Simulation summary

formula, symmetry, case, theory, remark, result, measured
S2MoO9, "P4/mmm, no. 123", -, PBE, doubtful, formation energy from the elements -0.4 eV atom⁻¹, -
nickelous chloride (NiCl2), "Fm-3m, no. 225", -, vdW-DF-cx, -, calculated E_g 0.0 eV, "NiCl2 (R-3m): band gap 4.7 eV (single crystal, 100 K, photoconductivity)"
TiV2NbO8, "Pmmm, no. 47", -0.8% uniaxial strain along [100], PBE, -, cell length a 2.933 Å; b-axis lattice constant 6.590 Å; lattice constant c 6.655 Å; mass per unit volume 4.786 g/cm³; mean NN distance 1.968 Å; minimum first-shell distance around O 1.957 Å, -
B2 ScRu, Pm-3m, at 12 GPa, PBE, -, electronic DOS in a window of about ±0.2 eV centered on the Fermi energy 0.822 states/eV per atom; Fermi velocity averaged over the Fermi surface 5.641 10⁵ m/s, -
Au8S, "Immm, no. 71", started as Immm, PBEsol, -, electronic DOS in a window of about ±0.2 eV centered on the Fermi energy 0.332 states/eV per atom, -
TiWN2, "P-3m1, no. 164", at 15 GPa, PBEsol, -, calculated E_g 0.0 eV, -
MoRe2O9, P4/mmm, -1% biaxial strain in the (100) plane, PBEsol, doubtful, electronic DOS in a window of about ±0.4 eV centered on the Fermi energy 0.163 states/eV per atom; strain energy 6.202 meV/atom, -
Mg2STe, P3m1, -, r2SCAN, -, atomic volume 28 A^3/atom, -
hexagonal perovskite rubidium nickel trichloride, -, -0.75% biaxial strain in the (0001) plane, r2SCAN, without LO-TO splitting, highest Γ-point phonon frequency 291 cm-1, -
TaNb2N3, I4/mmm, -, PBEsol, -, electronic DOS in a window of about ±0.2 eV centered on the Fermi energy 0.449 states/eV per atom, -
LuYOsCu, "F-43m, no. 216", -, PBEsol, doubtful, formation energy from the elements -0.3 eV atom⁻¹, -
Mg4ZnCdO6, Pm, -, PBEsol, -, average electron effective mass 0.28 m_e, -
WReS4, "P-6m2, no. 187", at 1.5 GPa, rev-vdW-DF2, -, atomic volume 17 A^3/atom, -
nickel monoselenide (NiSe), "P6_3mc, no. 186", -, PBEsol, -, lowest zone-center optical phonon frequency (negative if imaginary) 59.81 cm-1, -
GeSiO4, "P2_1/c, no. 14", +1% uniaxial strain along [010], HSE06@PBE, -, calculated E_g 4.9 eV, -
Hf2ZrC2N, "P3m1, no. 156", +1.2% biaxial strain in the (0001) plane, PET-OMat-S (machine-learned potential), -, atomic volume 13 A^3/atom, -
In3Al2As5, "R3m, no. 160", +1% biaxial strain in the (0001) plane, r2SCAN, -, calculated E_g 0.7 eV, -
Sn2Sc2SeTe4, "Cm, no. 8", -, mBJ, -, direction-averaged hole mass m_h (harmonic mean) 0.262 m_e, -
MgZnO2, "Pmm2, no. 25", -, PBE, -, bulk modulus B 117 GPa, -
Co3PdB2, "Fmm2, no. 42", "+3% uniaxial strain along [001], other dimensions held", PET-OMat-S (machine-learned potential), -, strain energy 9.218 meV/atom; uniaxial stress σ (positive in tension) 9.973 GPa, -
beta-tritin tetranitride, -, +1.5% uniaxial strain along [0001], PBE, -, calculated E_g 0.0 eV, "unstrained Sn3N4 (γ, spinel, Fd-3m): band gap 1.6 eV (direct, approximate)"
AlMoN2, "P-3m1, no. 164", -, PET-OMat-S (machine-learned potential), -, lowest zone-center optical phonon frequency (negative if imaginary) 225.2 cm-1, -
NaNbO2S, "P4/mmm, no. 123", at 15 GPa, B3LYP+D3(BJ), -, calculated E_g 2.1 eV, -
ZrWC2, P-6m2, -1% biaxial strain in the (0001) plane, PBEsol, -, ε_⊥ (normal to the (0001) plane) 0.357 %, -